Computed values

| compound | symmetry | system | theory | remark | result | measured |
|---|---|---|---|---|---|---|
| AlInO3 | #9 | (0 1 0) slab, thickness t = 12.3 Å | HSE06@PBE | - | electron affinity 4.15 eV | - |
| α-ZrNI | #59 | free-standing 2D crystal, 1 layer thick | DFT-LDA | - | electron effective mass 0.25 m_e | - |
| CdZn4S3Te2 | R3m | - | DFT (PBE) | without LO-TO splitting | highest zone-center phonon 315 cm-1 | - |
| K2O | #147 | (0001) slab, thickness t = 9.1 Å | DFT (PBE) | - | surface energy 0.00 J/m2 | - |
| MoWS2Se2 | #6 | - | PBE+D3(BJ) | - | volume 18.6 Å³/atom | - |
| GaAl2As3 | P3m1 | In substituting for Ga (site 2 of 2), 1 in 8 | DFT-LDA | doubtful: it includes the strain energy of another functional's geometry | substitution energy 0.34 eV | - |
| 1T-NiTe2 | P-3m1 | - | WC | - | computed band gap 0.00 eV | band gap 0 eV (a metal, no gap) |
| Pt3Te2 | #139 | free-standing 2D crystal, 1 layer thick | PBE+D3(BJ) | - | work function 3.72 eV | - |